{"formula": "Ti4CrWAl4", "sg": "P4/m", "xc": "DFT-LDA", "net magnetic moment μ [Bohr magnetons per atom]": 0.27}
{"formula": "Al2Fe6N", "sg": "P4/mmm", "xc": "HSE", "net magnetic moment μ [Bohr magnetons per atom]": 1.36}
{"formula": "AuAgCe2Ge2", "sg": "P3m1", "case": "superlattice with a 1 + 1 repeat", "xc": "MVS", "remark": "doubtful: the cells may be in different spin or electronic states, so their differences needn't come from the stated change", "net magnetic moment μ [Bohr magnetons per atom]": 0.34}
{"formula": "Mg2LaSmCu4", "sg": "P-3m1", "case": "2 + 2 superlattice", "xc": "HISS", "net magnetic moment μ [Bohr magnetons per atom]": 0.80}
{"formula": "Ni2Co2PtHf", "sg": "Imm2", "case": "superlattice with a 1 + 1 repeat", "xc": "GGA-PBEsol", "net magnetic moment μ [Bohr magnetons per atom]": 0.54}
{"formula": "CoNiCuSn", "sg": "Pm", "case": "2 + 2 superlattice", "xc": "r²SCAN", "net magnetic moment μ [Bohr magnetons per atom]": 0.34}
{"formula": "Fe6AlGa", "sg": "Pmmm", "case": "3 + 3 superlattice", "xc": "r²SCAN", "net magnetic moment μ [Bohr magnetons per atom]": 1.78}
{"formula": "FeZnNa2F6", "sg": "Amm2", "case": "superlattice with a 2 + 2 repeat", "xc": "r²SCAN-L", "net magnetic moment μ [Bohr magnetons per atom]": 0.40}
{"formula": "α-manganese monoselenide", "sg": "Fm-3m", "xc": "r²SCAN", "remark": "not the ground state", "net magnetic moment μ [Bohr magnetons per atom]": 2.50}
{"formula": "Fe3W", "sg": "Cmcm", "xc": "GGA-PBEsol", "net magnetic moment μ [Bohr magnetons per atom]": 1.29}
{"formula": "Fe4InGa", "sg": "P-3m1", "case": "1 + 1 superlattice", "xc": "TASK", "net magnetic moment μ [Bohr magnetons per atom]": 1.71}
{"formula": "Al2InGd", "sg": "P4/mmm", "xc": "PBEsol+SOC", "net magnetic moment μ [Bohr magnetons per atom]": 1.72}
{"formula": "TaFeNi2", "sg": "P4/mmm", "xc": "SCAN", "net magnetic moment μ [Bohr magnetons per atom]": 0.23}
{"formula": "SnFe4Mn2Si", "sg": "P4/mmm", "case": "superlattice with a 1 + 1 repeat", "xc": "PBEsol+SOC", "net magnetic moment μ [Bohr magnetons per atom]": 0.75}
{"formula": "AlGaNi2Fe2Ti2", "sg": "P-4m2", "xc": "MS0", "net magnetic moment μ [Bohr magnetons per atom]": 0.25}
{"formula": "L12 MnNi3", "sg": "Pm-3m", "experiment": "saturation moment per atom 1.02 μB (Cu3Au type (L1_2))", "xc": "MS-PBEl", "net magnetic moment μ [Bohr magnetons per atom]": 1.36}
{"formula": "Pt2Pd2Ni2AlGa", "sg": "Pmmm", "case": "1 + 1 superlattice", "xc": "HISS", "net magnetic moment μ [Bohr magnetons per atom]": 0.23}
{"formula": "Rh3Ir3Gd2C2", "sg": "R-3m", "case": "superlattice with a 1 + 1 repeat", "xc": "GGA-PBEsol", "net magnetic moment μ [Bohr magnetons per atom]": 1.40}
{"formula": "MnFeIr4Co2", "sg": "Pmmm", "case": "1 + 1 superlattice", "xc": "HISS", "net magnetic moment μ [Bohr magnetons per atom]": 1.30}
{"formula": "NbFe2Pt", "sg": "P4/mmm", "xc": "GGA-PBEsol", "net magnetic moment μ [Bohr magnetons per atom]": 0.68}
{"formula": "CoCrGe", "sg": "P63/mmc", "xc": "DFT-LDA", "net magnetic moment μ [Bohr magnetons per atom]": 0.58}
{"formula": "Fe3Mo", "sg": "Cmcm", "xc": "TM", "net magnetic moment μ [Bohr magnetons per atom]": 1.47}
{"formula": "LaCmBr3Cl3", "sg": "P-6", "case": "superlattice with a 1 + 1 repeat", "xc": "MVS", "net magnetic moment μ [Bohr magnetons per atom]": 0.88}
{"formula": "PtNiCo2La2", "sg": "Pmma", "case": "superlattice with a 1 + 1 repeat", "xc": "GGA-PBEsol", "net magnetic moment μ [Bohr magnetons per atom]": 0.13}
{"formula": "Al4Co2Mn", "sg": "P4/mmm", "xc": "DFT-LDA", "remark": "not the ground state", "net magnetic moment μ [Bohr magnetons per atom]": 0.19}
{"formula": "gadolinium indate", "sg": "P3m1", "case": "superlattice with a 1 + 1 repeat", "xc": "DSH", "net magnetic moment μ [Bohr magnetons per atom]": 1.40}
{"formula": "MgZrCo4", "sg": "F-43m", "xc": "HISS", "remark": "doubtful: the run may have ended in a false, metastable or unconverged electronic or spin state", "net magnetic moment μ [Bohr magnetons per atom]": 0.69}
{"formula": "BiU2SbTe2", "sg": "P21/m", "case": "superlattice with a 2 + 2 repeat", "xc": "HSE", "net magnetic moment μ [Bohr magnetons per atom]": 0.98}
{"formula": "Ni6SnMn", "sg": "P4/mmm", "case": "superlattice with a 2 + 2 repeat", "xc": "WC", "net magnetic moment μ [Bohr magnetons per atom]": 0.58}
{"formula": "calcium iridate", "sg": "Cmcm", "experiment": "saturation moment per atom 0.008 μB (polycrystal, 5 K, SQUID magnetometry)", "xc": "r²SCAN", "net magnetic moment μ [Bohr magnetons per atom]": 0.20}
{"formula": "PtNi4", "sg": "I4/m", "xc": "r²SCAN", "net magnetic moment μ [Bohr magnetons per atom]": 0.68}
{"formula": "CoRhPtW", "sg": "Ama2", "case": "superlattice with a 1 + 1 repeat", "xc": "r²SCAN+rVV10", "net magnetic moment μ [Bohr magnetons per atom]": 0.36}